HSE06 run on MgPbS2 (R-3m), (11-20) surface, 7.8 Å film finished: calculated E_gap = 2.81 eV
HSE06 run on Sc4AuSeS2 (P2/m, monoclinic), neutral vacancy on the Sc sublattice (V_Sc) (next to 1 Au, 3 S and 2 Se), 32 atoms per supercell, pure elements as reference (remark: doubtful: it includes the strain energy of another functional's geometry) finished: E_form = 1.28 eV
r²SCAN+rVV10 run on C3Se2Cl4 (P21/m, monoclinic), neutral vacancy on the Cl sublattice (V_Cl) (site 3 of 3), 36 atoms per supercell, pure elements as reference finished: E_form = 2.82 eV
r2SCAN run on GaAlNAs (Pmn21), (100) surface, 3.5 Å film finished: calculated E_gap = 2.35 eV
LDA+SOC run on scandium zirconium phosphide ScZrP2 (P4/mmm, tetragonal), (110) face, 7.9 Å thick (remark: doubtful: it includes the strain energy of another functional's geometry) finished: surface formation energy = 0.99 J/m2
r²SCAN+SOC run on Ta3GaC (Cmcm), Hf substituting for Ta (15-fold site), 1 in 18 (remark: doubtful: it includes the strain energy of another functional's geometry) finished: energy of substitution = -0.34 eV
SCAN run on BaMg5Ga2 (Immm), neutral Mg vacancy (9-fold site), 32-atom cell finished: DOS within ~0.4 eV of E_F = 0.426 states/eV per atom
HSE06 run on titanium (P6/mmm, hexagonal), substitutional Ga (Ga_Ti) (11-fold site), site fraction 1/36 finished: DOS within ~0.4 eV of E_F = 0.623 states/eV per atom
r2SCAN run on intermetallic MgY3Cu8 (Cm, monoclinic), neutral vacancy on the Y sublattice (V_Y) (next to 12 Cu, 1 Mg and 3 Y), 36-site supercell finished: average outward movement of the atoms coordinating the defect site = -0.062 Å, maximum host-atom displacement Δr_max = 0.722 Å
MS-PBEl run on intermetallic WMo5Al2 (P-4m2, tetragonal), Ti atom occupying a W lattice site (Ti_W), site fraction 1/4 (remark: doubtful: it includes the strain energy of another functional's geometry) finished: energy of substitution = -0.59 eV
HSE12 run on (110) SrBiBS4 surface (C2/m, monoclinic), 11.2 Å thick finished: electron affinity χ = 3.07 eV
HSE12s run on WSSe (Pmma), sheet, 4 layers finished: calculated E_gap = 1.49 eV [experiment: WSSe (P3m1): optical gap 1.9 eV (film, 1 layer, 0 K, photoluminescence)]
HSE06 run on A15 Nb3Pt (Pm-3n), Cr substituting for Pt, 1 in 8 finished: DOS within ~0.4 eV of E_F = 0.728 states/eV per atom
PBEsol run on BeCdHgTe3 (Cm), (010) surface, 6.5 Å film finished: ionization potential (IP) = 5.17 eV
PBEsol run on barium lanthanum telluride BaLa2Te4 (Cmcm, orthorhombic), As atom occupying a Te lattice site (As_Te) (next to 2 Ba and 2 La), site fraction 1/16 finished: net spin magnetisation per cell = 0.980 Bohr magnetons, largest local magnetic moment (spin contribution) = 0.464 Bohr magnetons
HISS run on intermetallic Ta2VFe (Fm-3m, cubic) finished: DOS within ~0.2 eV of E_F = 0.891 states/eV per atom, mean Fermi velocity ⟨v_F⟩ = 3.193 10⁵ m/s
r2SCAN run on MgPd2Ag6 (C2/m), (001) surface, 12.0 Å film finished: E_vac − E_F = 4.43 eV
SCAN run on MgSnGeO3 (Cm, monoclinic) finished: optical absorption threshold at 10 per micron = 2.697 eV, reflectance (589 nm) = 18.64 %, real refractive index (589 nm) = 2.520, extinction coefficient at 589 nm = 0.000, real refractive index (193 nm) = 1.718, extinction coefficient at 193 nm = 1.097
mBEEF run on intermetallic TaNbMo6 (P4/mmm, tetragonal), neutral Nb-on-Mo antisite (Nb_Mo) (site 3 of 3), 32-site supercell finished: DOS within ~0.4 eV of E_F = 0.532 states/eV per atom
HSE06 run on (110) Ga2GeSe surface (I-42d, tetragonal), 4.0 Å thick finished: electron affinity χ = 3.55 eV
HSE12s run on intermetallic V3W3Cr2, (010)-oriented slab, ~8 Å slab cut parallel to {110} of the tetragonal parent structure, with Nb occupying the outermost V sites finished: calculated E_gap = 0.00 eV
HISS run on scandium indium aluminum nitride ScInAl2N4 (C2/m, monoclinic), (010) face, 4.6 Å thick (remark: doubtful: it includes the strain energy of another functional's geometry) finished: surface formation energy = 3.07 J/m2
MACE-MPA-0 (machine-learned potential) run on (100) intermetallic WAg surface (Cmme, orthorhombic), 4.7 Å thick finished: surface formation energy = 1.81 J/m2
r2SCAN run on (11-20) Ti4GaC2S surface (P-6m2, hexagonal), 6.2 Å thick finished: DOS within ~0.2 eV of E_F = 0.520 states/eV per atom